LaCuSe2 (Pmma), on the lattice of LaCuS2 by hybrid DFT (HSE06) => theoretical direct band gap 1.056 eV
In3Ga2Sb3Te3 (Pmm2, No. 25) by PET-OMat-S (machine-learned potential) => shear modulus (VRH average) 13.36 GPa, polycrystalline Young's modulus (Hill) 33.59 GPa, maximum zone-centre vibrational frequency of the computational cell 201.5 cm-1, formation energy referenced to the Pmm2 phases of Ga5Sb3Te3 and In5Sb3Te3 3.054 meV/atom, Poisson's ratio (Voigt–Reuss–Hill average) 0.257, polycrystalline longitudinal sound velocity 2.798 km s⁻¹
RbLi2H3 (I4/mmm) by AFQMC => E_coh per atom 2.239 eV per atom
NaSbSSe (R3m, No. 160) by DFT (r2SCAN) => V/N 24.6 Å^3/atom
Ba2TlTaO6 (Fm-3m, No. 225) by DFT-LDA => theoretical direct band gap 2.697 eV
Cs3Ag3P2 (R-3m, No. 166) by DFT (PBEsol) => lowest zone-centre optic mode frequency (negative when imaginary) 43.36 cm-1, ε_∞ (isotropic average) 7.242, static refractive index n(0) averaged over directions 2.691
InGa3Te3Se (P3m1), -0.75% biaxial strain in the (0001) plane by PET-OMat-S+D3(BJ) (machine-learned potential) => lowest zone-centre optic mode frequency (negative when imaginary) 19.47 cm-1
SrO2 (Cmcm, No. 63), +2% isotropic strain within the (001) plane by DFT (PBEsol) (remark: without LO-TO splitting) => highest phonon wavenumber at q = 0 (without LO–TO splitting) 880 cm-1; vs observed: unstrained SrO2 (I4/mmm): highest zone-centre phonon 865 cm⁻¹ (powder, Raman)